Q: What does HSE06 give for Nd2ZnPtO6 (space group P21/c) (remark: 4f levels left out)?
A: The calculated minimum vertical gap between the valence and conduction bands is 3.45 eV and the calculated electronic band gap Eg with SOC included is 3.35 eV.

Task: estimate the HSE06 result for CuBe2GaS4 (space group I-4).
Answer: calculated minimum vertical gap between the valence and conduction bands 3.38 eV and calculated electronic band gap Eg with SOC included 3.37 eV

Q: What does HSE06 give for Cd2Ge2As3P (space group C2)?
A: The calculated minimum vertical gap between the valence and conduction bands is 0.73 eV, the D_calc is 5.29 g/cm^3 and the ΔE vs. competing phases is 3 meV atom⁻¹.

Task: estimate the HSE06 result for Ag2CdSiS4 (space group Pc).
Answer: calculated minimum vertical gap between the valence and conduction bands 2.64 eV and calculated electronic band gap Eg with SOC included 2.56 eV
Measurements on Ag2CdSiS4 (Pmn21) find a band gap of 2.56 eV (powder, diffuse reflectance).

Task: estimate the HSE06 result for Pt3P2S8 (space group P-3m1).
Answer: calculated minimum vertical gap between the valence and conduction bands 3.23 eV and calculated electronic band gap Eg with SOC included 2.95 eV

Task: estimate the HSE06 result for Ca(SH)Br (space group P63mc).
Answer: calculated minimum vertical gap between the valence and conduction bands 5.34 eV

Task: estimate the HSE06 result for AgCuZnSnTe4 (space group I-4).
Answer: calculated minimum vertical gap between the valence and conduction bands 0.41 eV and calculated electronic band gap Eg with SOC included 0.17 eV

Task: estimate the r2SCANh result for BiScSe3 (space group Pnma).
Answer: calculated minimum vertical gap between the valence and conduction bands 1.93 eV, calculated electronic band gap Eg with SOC included 1.45 eV, D_calc 5.99 g/cm^3 and ΔE vs. competing phases 10 meV atom⁻¹

Task: estimate the r2SCAN+rVV10 result for YSiSe3 (space group P21/c).
Answer: calculated minimum vertical gap between the valence and conduction bands 2.33 eV

Q: What does r2SCAN+rVV10 give for luzonite-type In3GaAs4 (space group P-43m)?
A: The calculated minimum vertical gap between the valence and conduction bands is 0.26 eV.
When In0.75Ga0.25As (alloy, F-43m) is measured, the band gap is 0.57 eV (12 K, band-to-band photoluminescence peak).

Q: What does HSE06 give for CaAl2O(BO3)2 (space group R-3c)?
A: The calculated minimum vertical gap between the valence and conduction bands is 6.59 eV.

Task: estimate the r2SCAN result for TiVO3 (space group R3c).
Answer: calculated minimum vertical gap between the valence and conduction bands 0.84 eV